First-principles data

* Gd2MoO6 (I-42m): DFT (PBEsol) lattice constant a 4.101 Å, lattice constant c 15.53 Å, density 6.439 g/cm³, mean distance to the nearest neighbour 2.004 Å, shortest distance from Mo to its first shell of neighbours 1.768 Å, longest distance from Mo to its first shell of neighbours 1.768 Å
* W2C (P-31m), +1.6% uniaxial strain along [0001]: r2SCAN meta-GGA lattice constant a 5.206 Å, lattice constant c 4.824 Å, density 16.70 g/cm³, mean distance to the nearest neighbour 2.105 Å, shortest distance from W to its first shell of neighbours 2.099 Å, longest distance from W to its first shell of neighbours 2.123 Å; vs measured: unstrained W2C (hexagonal close-packed, P63/mmc): density 17.34 g/cm³ (X-ray density); unstrained W2C (ε-Fe2N type, P-31m): a = 5.19, c = 4.724 Å (powder, neutron diffraction)
* LaCoIn₄ (#63): r2SCAN meta-GGA lattice constant a 4.494 Å, lattice constant b 17.08 Å, lattice constant c 7.163 Å, density 7.937 g/cm³, mean distance to the nearest neighbour 2.784 Å
* 2H-WTe2 (P63/mmc), -0.75% uniaxial strain along [11-20]: r2SCAN+rVV10 lattice constant a 3.542 Å, lattice constant c 14.27 Å, density 9.447 g/cm³, mean distance to the nearest neighbour 2.723 Å, shortest distance from Te to its first shell of neighbours 2.723 Å, longest distance from Te to its first shell of neighbours 2.728 Å; vs measured: unstrained WTe2 (Pmn21): density 9.4 g/cm³
* C₆H₆F₈O₆ (#15): rVV10 lattice constant a 21.35 Å, lattice constant b 5.032 Å, lattice constant c 10.74 Å, density 2.038 g/cm³, mean distance to the nearest neighbour 1.242 Å, β of the conventional cell 112.9 °; vs measured: a = 21.793, b = 5.254, c = 10.807 Å (single crystal, 293 K, single-crystal diffraction, on the paper's own axes)
* Ti₄Si₃Ge (#10), +3% uniaxial strain along [100]: r2SCAN meta-GGA lattice constant a 4.450 Å, lattice constant b 3.626 Å, lattice constant c 7.510 Å, density 4.788 g/cm³, mean distance to the nearest neighbour 2.597 Å, shortest distance from Ge to its first shell of neighbours 2.646 Å
* PbSn₄S₂Te₃ (#139): r2SCAN meta-GGA lattice constant a 4.405 Å, lattice constant c 31.05 Å, density 6.224 g/cm³, mean distance to the nearest neighbour 2.946 Å
* MnFeCoNi (#160): DFT (PBEsol) lattice constant a 2.438 Å, lattice constant c 24.15 Å, density 9.154 g/cm³, mean distance to the nearest neighbour 2.417 Å, shortest distance from Fe to its first shell of neighbours 2.438 Å, longest distance from Fe to its first shell of neighbours 2.485 Å
* C₉H₅N (#2): r2SCAN+D3(BJ) lattice constant a 3.760 Å, lattice constant b 8.778 Å, lattice constant c 10.18 Å, density 1.300 g/cm³, mean distance to the nearest neighbour 1.147 Å, shortest distance from H to its first shell of neighbours 1.081 Å
* Hf5In3 (Cmmm): DFT (PBEsol) lattice constant a 8.648 Å, lattice constant b 8.912 Å, lattice constant c 4.365 Å, density 12.21 g/cm³, mean distance to the nearest neighbour 3.049 Å
* YPt2Ge2 (I4/mmm): r2SCAN meta-GGA lattice constant a 4.332 Å, lattice constant c 9.857 Å, density 11.21 g/cm³, mean distance to the nearest neighbour 2.630 Å
* Hf₃ZrCN₂ (#160), +3% uniaxial strain along [11-20]: DFT (PBEsol) lattice constant a 3.212 Å, lattice constant c 31.42 Å, density 11.63 g/cm³, mean distance to the nearest neighbour 2.218 Å, shortest distance from C to its first shell of neighbours 2.208 Å, longest distance from C to its first shell of neighbours 2.313 Å
* Mo₃RuIrPt (#38), at 16 GPa: r2SCAN meta-GGA lattice constant a 8.819 Å, lattice constant b 2.716 Å, lattice constant c 14.21 Å, density 15.14 g/cm³, mean distance to the nearest neighbour 2.688 Å, shortest distance from Pt to its first shell of neighbours 2.708 Å
* C₆H₁₂S₂ (#2): HSE06+D3 lattice constant a 4.581 Å, lattice constant b 9.484 Å, lattice constant c 10.26 Å, density 1.205 g/cm³, mean distance to the nearest neighbour 1.171 Å, shortest distance from S to its first shell of neighbours 1.635 Å
* Cr₄Al₃ (#139), +1.6% biaxial strain in the (001) plane: r2SCAN meta-GGA (remark: doubtful) lattice constant a 3.041 Å, lattice constant c 20.74 Å, density 5.005 g/cm³, mean distance to the nearest neighbour 2.568 Å, shortest distance from Al to its first shell of neighbours 2.596 Å, longest distance from Al to its first shell of neighbours 3.156 Å
* Cu2CdGeTe4 (I-42m): r2SCAN meta-GGA lattice constant a 6.183 Å, lattice constant c 12.00 Å, density 5.957 g/cm³, mean distance to the nearest neighbour 2.614 Å, shortest distance from Cd to its first shell of neighbours 2.841 Å, longest distance from Cd to its first shell of neighbours 2.841 Å; vs measured: a = 6.114 Å (tetragonal, XRD), density 6.12 g/cm³ (stannite, 300 K, X-ray)
* Pb₃ZnTe₄ (#215): r2SCAN meta-GGA lattice constant a 6.981 Å, density 5.844 g/cm³, mean distance to the nearest neighbour 2.860 Å
* AgCr₄MnSe₈ (#216): r2SCAN meta-GGA lattice constant a 10.66 Å, density 5.503 g/cm³, mean distance to the nearest neighbour 2.510 Å
* C₂GeSi (#160), -1% biaxial strain in the (0001) plane: r2SCAN+rVV10 lattice constant a 2.866 Å, lattice constant c 39.69 Å, density 4.402 g/cm³, mean distance to the nearest neighbour 1.842 Å, shortest distance from Si to its first shell of neighbours 1.802 Å, longest distance from Si to its first shell of neighbours 1.844 Å
* Mg2SeTe (Cm), P3m1 order: HSE06 hybrid DFT lattice constant a 4.392 Å, lattice constant c 7.132 Å, density 3.556 g/cm³, mean distance to the nearest neighbour 2.631 Å
* CdI2-type hafnium diselenide, +3% uniaxial strain along [0001]: HSE06+D3 lattice constant a 3.733 Å, lattice constant c 6.522 Å, density 7.096 g/cm³, mean distance to the nearest neighbour 2.661 Å, shortest distance from Se to its first shell of neighbours 2.661 Å, longest distance from Se to its first shell of neighbours 2.661 Å; vs measured: unstrained HfSe2 (P-3m1): a = 3.75, c = 6.16 Å (X-ray diffraction), density 7.46 g/cm³
* CO2 (Pa-3), at 2 GPa: HSE06+D3 lattice constant a 5.377 Å, density 1.880 g/cm³, mean distance to the nearest neighbour 1.160 Å, shortest distance from O to its first shell of neighbours 1.160 Å, longest distance from O to its first shell of neighbours 1.160 Å, change in volume -14.40 %; vs measured: CO2 (cubic, Pa-3) at ambient pressure: a = 5.64 Å; CO2 (dry ice, Pa-3) at ambient pressure: density 1560 kg/m³
* Hg₂Zn₃Se₄Te (#160), at 2 GPa: HSE06 hybrid DFT lattice constant a 4.175 Å, lattice constant c 51.47 Å, density 6.673 g/cm³, mean distance to the nearest neighbour 2.522 Å, shortest distance from Hg to its first shell of neighbours 2.615 Å, longest distance from Hg to its first shell of neighbours 2.629 Å
* WNi₇ (#187), +3% uniaxial strain along [1-100]: r2SCAN meta-GGA lattice constant a 5.112 Å, lattice constant c 4.037 Å, density 11.04 g/cm³, mean distance to the nearest neighbour 2.462 Å, shortest distance from Ni to its first shell of neighbours 2.437 Å, longest distance from Ni to its first shell of neighbours 2.606 Å
* VMo₂ (#139): r2SCAN meta-GGA lattice constant a 3.096 Å, lattice constant c 9.270 Å, density 9.076 g/cm³, mean distance to the nearest neighbour 2.673 Å, shortest distance from Mo to another atom 2.673 Å
* BaZn₂As₂ (#164), +1% biaxial strain in the (0001) plane: r2SCAN meta-GGA lattice constant a 4.325 Å, lattice constant c 7.554 Å, density 5.671 g/cm³, mean distance to the nearest neighbour 2.720 Å, shortest distance from Zn to its first shell of neighbours 2.576 Å, longest distance from Zn to its first shell of neighbours 2.590 Å
* Ti2PSb (P63/mmc): r2SCAN meta-GGA lattice constant a 3.641 Å, lattice constant c 12.55 Å, density 5.725 g/cm³, mean distance to the nearest neighbour 2.544 Å
* Ga₂Al₃BAs₆ (#8): r2SCAN meta-GGA lattice constant a 20.32 Å, lattice constant b 3.908 Å, lattice constant c 6.801 Å, density 4.433 g/cm³, mean distance to the nearest neighbour 2.331 Å, β of the conventional cell 109.2 °
* TiTaO₄ (#119), +1.6% biaxial strain in the (001) plane: r2SCAN meta-GGA lattice constant a 3.973 Å, lattice constant c 9.648 Å, density 6.385 g/cm³, mean distance to the nearest neighbour 1.998 Å, shortest distance from Ta to its first shell of neighbours 1.973 Å, longest distance from Ta to its first shell of neighbours 2.018 Å
* C7H9N (Fdd2), at 0.5 GPa: HSE06+D3 lattice constant a 13.54 Å, lattice constant b 14.33 Å, lattice constant c 6.124 Å, density 1.198 g/cm³, mean distance to the nearest neighbour 1.131 Å, shortest distance from H to its first shell of neighbours 1.082 Å; vs measured: C7H9N (Fdd2): a = 13.782, b = 14.805, c = 6.317 Å (120 K, diffraction, on the paper's own axes)
* C₂H₄FNS (#2), at 3 GPa: HSE06+D3 lattice constant a 4.906 Å, lattice constant b 5.622 Å, lattice constant c 6.888 Å, density 1.784 g/cm³, mean distance to the nearest neighbour 1.186 Å, longest distance from H to its first shell of neighbours 1.092 Å
* Fe₄Co₄PtNi (#38), -1.5% uniaxial strain along [001]: DFT (PBEsol) lattice constant a 3.538 Å, lattice constant b 3.594 Å, lattice constant c 17.60 Å, density 10.58 g/cm³, mean distance to the nearest neighbour 2.470 Å, shortest distance from Fe to its first shell of neighbours 2.441 Å